Simulation summary

h-boron nitride [P6_3/mmc] by GW (G₀W₀@PBE) -> calculated smallest direct gap 4.919 eV [experiment: BN (hexagonal (h-BN), P63/mmc): smallest direct gap 6.45 eV (film, doped, 300 K, photocurrent excitation spectroscopy)]
tetragonal Pb2TiRuO6 [P4/mmm] by PBE -> average volume per atom 12.5 Å³ per atom
trigonal Ag5InBiO6 [P312] by MACE-MPA-0 (machine-learned potential) -> E_f -0.75 eV/atom
orthorhombic Si2CGe [Pmm2] by GFN1-xTB (tight binding) -> density of states within about 0.2 eV of the Fermi energy 0.111 states/eV per atom
rhombohedral Al2PAs [R3m] by vdW-DF-cx -> average volume per atom 22.1 Å³ per atom
trigonal Ta2NbCo8Al [P3m1] by PBE -> E_f -0.23 eV/atom
tetragonal Be3HgO4 [I-42m] by r²SCAN -> electron effective mass m* 0.33 m0
Ni4AlAs3 [P-6m2], -1.5% uniaxial strain along [0001] by PBE -> density of states within about 0.2 eV of the Fermi energy 0.535 states/eV per atom
AgZn2GaO4 [P2/m], at 6 GPa by PBEsol -> longest O–X distance (X = first-shell neighbor) 2.222 Å, volume strain εV -3.650 %
1T-rhodium ditelluride, biaxially strained by -2.4% in the (0001) plane by PBE (remark: without LO-TO splitting) -> highest-frequency Γ mode without LO–TO splitting 185 cm-1
KSr2V3O10 [P4/mmm] by PBE+U -> average volume per atom 13.2 Å³ per atom
Pt4S3Se5 [P3m1], P3m1 order with 12% unlike pairs by LDA (remark: doubtful: it includes the strain energy of another functional's geometry) -> E_f -0.43 eV/atom
Hf3CoRu2B3 [Amm2], -1% biaxial strain in the (100) plane by PBEsol -> average volume per atom 12.2 Å³ per atom
orthorhombic Hf2SnGeO8 [Immm], at a pressure of 2.5 GPa by PBEsol -> lattice parameter along the a axis 6.233 Å, unit-cell parameter b 6.638 Å, unit-cell edge length c 6.684 Å, crystallographic density Dx 8.122 g/cc, mean distance to the closest neighbouring atom 1.966 Å, shortest bond length from Sn to its first coordination sphere 2.005 Å
orthorhombic Sr2GdMn3O7 [Pmmm] by PBE+U -> lattice parameter along the a axis 3.850 Å, unit-cell parameter b 4.044 Å, unit-cell edge length c 11.71 Å
trigonal Sc5GaN6 [P-3m1] by PBEsol -> elastic stiffness coefficient c33 436.2 GPa, elastic stiffness coefficient c44 121.8 GPa, Hill-averaged Poisson ratio 0.235, isotropic aggregate VP 9.093 km s⁻¹, isotropic aggregate VS 5.352 km s⁻¹, θD from elastic constants 797.7 K